{"compound": "tetragonal BaSrHf2O6", "space_group": "P4/mmm, no. 123", "system": "ordered, space group P4/mmm, 33% unlike pairs", "method": "LDA", "cell volume per atom [Å^3/atom]": 13.7}
{"compound": "tetragonal KScTi2O6", "space_group": "I-42m, no. 121", "method": "CHGNet 0.3.0 (machine-learned potential)", "cell volume per atom [Å^3/atom]": 11.3}
{"compound": "orthorhombic WRuO4", "space_group": "Cmmm, no. 65", "system": "at 8 GPa", "method": "PBEsol", "cell volume per atom [Å^3/atom]": 10.4}
{"compound": "orthorhombic NaLiC2", "space_group": "Imm2, no. 44", "method": "SevenNet-l3i5 (machine-learned potential)", "cell volume per atom [Å^3/atom]": 15.5}
{"compound": "tetragonal HfZr3Au6In6", "space_group": "I-42m, no. 121", "method": "PET-OMat-S (machine-learned potential)", "cell volume per atom [Å^3/atom]": 20.5}
{"compound": "orthorhombic TiTaW", "space_group": "Imma, no. 74", "system": "uniaxial strain ε = -3.6% along [001]", "method": "PBEsol", "cell volume per atom [Å^3/atom]": 16.5}
{"compound": "Ca2AgGa", "space_group": "Amm2", "method": "PBEsol", "cell volume per atom [Å^3/atom]": 25.7}
{"compound": "orthorhombic Ru3NiCuAl3", "space_group": "Amm2, no. 38", "method": "MACE-MPA-0 (machine-learned potential)", "cell volume per atom [Å^3/atom]": 13.1}
{"compound": "α-AuO2F6", "system": "biaxially strained by +4.5% in the (001) plane", "lab value": "unstrained AuO2F6 (P-1): volume 13.06 Å³/atom (diffraction)", "method": "r2SCAN+D3(BJ)", "cell volume per atom [Å^3/atom]": 12.7}
{"compound": "cubic perovskite lanthanum titanium trioxide", "system": "biaxially strained by +1.2% in the (001) plane", "lab value": "unstrained LaTiO3 (Pm-3m): volume 12.05 Å³/atom (diffraction)", "method": "r2SCAN+rVV10", "cell volume per atom [Å^3/atom]": 12.3}
{"compound": "trigonal Zn2SSe", "space_group": "P3m1, no. 156", "system": "biaxially strained by -1.5% in the (0001) plane", "method": "LDA", "cell volume per atom [Å^3/atom]": 19.7}
{"compound": "monoclinic AuBiSe4", "space_group": "P2/m, no. 10", "method": "SevenNet-l3i5 (machine-learned potential)", "cell volume per atom [Å^3/atom]": 27.6}
{"compound": "cubic ZnHfF6", "space_group": "Fm-3m, no. 225", "system": "biaxially strained by -1.2% in the (110) plane", "method": "PET-OMat-S (machine-learned potential)", "cell volume per atom [Å^3/atom]": 16.5}
{"compound": "B2 nickel monoaluminide", "space_group": "Pm-3m, no. 221", "lab value": "volume 11.96 Å³/atom (diffraction)", "method": "LDA", "cell volume per atom [Å^3/atom]": 11.2}
{"compound": "NiCu2", "space_group": "Fm-3m", "method": "PBE", "cell volume per atom [Å^3/atom]": 13.9}
{"compound": "Ag2AlGaSe4", "space_group": "Aem2", "method": "SevenNet-l3i5 (machine-learned potential)", "cell volume per atom [Å^3/atom]": 25.9}
{"compound": "rock-salt barium telluride", "space_group": "Fm-3m, no. 225", "lab value": "volume 42.62 Å³/atom (diffraction)", "method": "PBE", "cell volume per atom [Å^3/atom]": 44.1}
{"compound": "monoclinic NaLaAg2Zn2", "space_group": "Cm, no. 8", "method": "PBE", "cell volume per atom [Å^3/atom]": 22.5}
{"compound": "tetragonal TiTaC2", "space_group": "P4/mmm, no. 123", "method": "r²SCAN", "cell volume per atom [Å^3/atom]": 10.7}
{"compound": "monoclinic GaIn2BN4", "space_group": "Cm, no. 8", "system": "at 4 GPa", "method": "PBE", "cell volume per atom [Å^3/atom]": 12.0}
{"compound": "orthorhombic Li2TaNbO6", "space_group": "Amm2, no. 38", "method": "AM05", "cell volume per atom [Å^3/atom]": 14.2}
{"compound": "trigonal In5BN6", "space_group": "P31m, no. 157", "method": "SCAN", "cell volume per atom [Å^3/atom]": 13.4}
{"compound": "tetragonal RhAl3", "space_group": "P4/mmm, no. 123", "method": "r²SCAN", "cell volume per atom [Å^3/atom]": 14.9}
{"compound": "Ir2NiCuAl4", "space_group": "Cmmm", "method": "PBE", "cell volume per atom [Å^3/atom]": 13.2}